DFT-LDA gives SrPdO3 (space group P6322) a theoretical E_gap of 1.6 eV.
B3PW91 gives Sr₂PoS (space group P4/mmm) a theoretical E_gap of 3.0 eV.
DFT (PBEsol) predicts that NaNbSe₃ (space group R-3) has a theoretical E_gap of 0.8 eV.
DFT (PBEsol) predicts that KAuBr₂ (space group R-3m) has a theoretical E_gap of 3.2 eV.
r2SCAN+SOC gives ordered Cs₀.₅K₀.₅CdAs₀.₂₅P₀.₇₅ (space group Cm) (P = 0.5 GPa) a theoretical E_gap of 0.5 eV.
B3LYP predicts that ordered InP₀.₂₅As₀.₂₅Sb₀.₅ (space group P-42m) has a theoretical E_gap of 0.0 eV.
optB88-vdW predicts that Hf₂MoSiC₄ (space group P3m1) (uniaxial [1-100] strain of +2.25%) has a theoretical E_gap of 0.0 eV.
rev-vdW-DF2 predicts that WPt₂Cu (space group P4/mmm) (-0.75% (100) biaxial strain) has a theoretical E_gap of 0.0 eV.
r2SCAN+rVV10+SOC predicts that ordered Mg₀.₂Cd₀.₄Hg₀.₄Se (space group I-4m2) has a theoretical E_gap of 0.4 eV.
HISS gives CsK2TlCl4 (space group P2/m) (+0.8% biaxial strain in the (001) plane) a theoretical E_gap of 5.5 eV.
PBEsol+D3(BJ) predicts that BiSeCl (bismuth selenochloride) (space group P6₃mc) (lattice fixed to that of BiTeCl) has a theoretical E_gap of 1.1 eV.
HSE06 hybrid DFT gives PdNb₂Te₆ (space group C2/m) a theoretical E_gap of 0.0 eV.
HISS+SOC predicts that SnNb2O6 (space group C2/c) has a theoretical E_gap of 2.9 eV. Experimentally, it has an optical gap of 2.33 eV (roughly, with about 2.45 eV in most powders from a flux, at an unstated temperature, by diffuse reflectance).
HSE06 hybrid DFT predicts that VCoSi (space group F-43m) (+2.4% biaxial strain in the (001) plane, other dimensions held) has a theoretical E_gap of 1.3 eV.
HSE06 hybrid DFT predicts that SrLaO₄ (space group Cm) ((100) in-plane biaxial strain of +2.25%, no out-of-plane cell relaxation) has a theoretical E_gap of 0.0 eV.
HSE06 hybrid DFT gives NbHf₂SiC₄ (space group P3m1) (lattice fixed to that of NbTi₂SiC₄) a theoretical E_gap of 0.0 eV.